HSE06+D3 gives PS [C2/c] (under an applied pressure of 3 GPa) a unit cell dimension a of 9.302 angstrom, a unit-cell parameter b of 8.550 angstrom, a c-axis lattice parameter of 8.352 angstrom, a ρ of 2.597 g/cm^3, a mean nearest-neighbour (NN) spacing of 2.088 angstrom and a distance from phosphorus to the closest atom in its first coordination shell of 2.084 angstrom. In the lab, PS (α, C2/c) at ambient pressure shows a density of 2.22 g/cm³ (290 K, monoclinic). In the lab, PS (C2/c) shows a = 9.771, b = 9.047, c = 8.746 Å (X-ray diffraction, on the paper's own axes).

DFT-r2SCAN predicts that LaSeF [P-6m2] has a unit cell dimension a of 4.199 angstrom, a c-axis lattice parameter of 4.206 angstrom, a ρ of 6.125 g/cm^3, a mean nearest-neighbour (NN) spacing of 2.686 angstrom and a mean bond length at the Se site for 12-fold coordination of 3.209 angstrom.

DFT-PBEsol predicts that TmBi2O4Br [P4/mmm] (+1.5% isotropic strain within the (001) plane) has a unit cell dimension a of 3.903 angstrom, a c-axis lattice parameter of 8.992 angstrom, a ρ of 8.860 g/cm^3, a mean nearest-neighbour (NN) spacing of 2.407 angstrom, a distance from oxygen to the closest atom in its first coordination shell of 2.241 angstrom and a largest O–ligand distance in the first coordination shell of 2.372 angstrom. Experimentally, unstrained TmBi2O4Br (P4/mmm) has a = 3.853, c = 9.137 Å (diffraction).

DFT-HSE06 gives MgCdHg2S4 [Pm] a unit cell dimension a of 6.742 angstrom, a unit-cell parameter b of 4.151 angstrom, a c-axis lattice parameter of 7.145 angstrom, a ρ of 5.532 g/cm^3, a mean nearest-neighbour (NN) spacing of 2.505 angstrom and an angle between the a and c axes of the conventional cell of 90.05 degrees.

DFT-r2SCAN gives Sc3GeSe2 [Immm] (+1.5% uniaxial strain parallel to [100]) a unit cell dimension a of 3.935 angstrom, a unit-cell parameter b of 5.457 angstrom, a c-axis lattice parameter of 11.63 angstrom, a ρ of 4.859 g/cm^3, a mean nearest-neighbour (NN) spacing of 2.707 angstrom and a distance from selenium to the closest atom in its first coordination shell of 2.732 angstrom.

DFT-r2SCAN gives ZnSn2 [Fm-3m] a unit cell dimension a of 6.686 angstrom, a ρ of 6.728 g/cm^3 and a mean nearest-neighbour (NN) spacing of 2.895 angstrom.

DFT-r2SCAN predicts that ordered SrS0.2Se0.8 [I4/mmm] (under an applied pressure of 2 GPa) has a unit cell dimension a of 4.348 angstrom, a c-axis lattice parameter of 30.72 angstrom, a ρ of 4.495 g/cm^3, a mean nearest-neighbour (NN) spacing of 3.046 angstrom, a distance from sulfur to the closest atom in its first coordination shell of 3.004 angstrom and a largest S–ligand distance in the first coordination shell of 3.074 angstrom.

DFT-r2SCAN gives Si4GeSn3 [Amm2] a unit cell dimension a of 4.175 angstrom, a unit-cell parameter b of 8.250 angstrom, a c-axis lattice parameter of 11.88 angstrom, a ρ of 4.392 g/cm^3 and a mean nearest-neighbour (NN) spacing of 2.484 angstrom.